Zr4ZnCdN in P-1 | SOGGA | computed Eg 0.00 eV
Bi8O8Te3S in P4/mmm | DFT-HSE06 | computed Eg 0.25 eV
Zr3Co2Cu3 in P-62m, uniaxial strain ∥ [0001]: -2.25%, transverse dimensions constant | DFT-PBEsol | computed Eg 0.00 eV
ScHfIrCo in F-43m, +1% biaxial strain in the (110) plane | DFT (LDA) | computed Eg 0.00 eV
LiIrPb2O6 in R3 | DFT-HSE06 | computed Eg 0.00 eV
LaSH in P-6m2, at 9 GPa | DD-r²SCANH | computed Eg 3.10 eV
barium metagermanate in R-3m, constrained to the BaSiO3 lattice | DFT-PBEsol | computed Eg 2.94 eV
Pd7PbP2 in I4/mmm | DFT-HSE06 | computed Eg 0.00 eV
Nb4C5 in I4/m | DFT-PBEsol | computed Eg 0.00 eV
LuRh2Ni in P4/mmm, constrained to the LuPt2Ni lattice | PBEsol+DMFT | computed Eg 0.00 eV
Cu2CaSiSSe3 in Cm | DFT-HSE06 | computed Eg 2.38 eV
PbSrTi2O6 in P4/mmm, at 4 GPa | DFT-HSE06 | computed Eg 3.22 eV; vs experiment: Pb0.5Sr0.5TiO3 (alloy): optical gap 3.55 eV (film)
C6H8N8O8 in C2/m, at 4.5 GPa | PBEsol+D3 | computed Eg 0.88 eV
C4H10N4O2 in P2_1/c, shear strain of +5.4% between the [010] and [001] directions | HSE06+D3 | computed Eg 5.75 eV
zircon scandium orthovanadate, (110) in-plane biaxial strain of +1.5% | DFT-HSE06 | computed Eg 4.17 eV; vs experiment: unstrained ScVO4 (I41/amd): optical gap 3.49 eV (77 K, lowest band of the luminescence excitation spectrum)
Hf2TiS4Se2 in Cm, +1% biaxial strain in the (001) plane, other dimensions held | HSE06+D3 | computed Eg 1.12 eV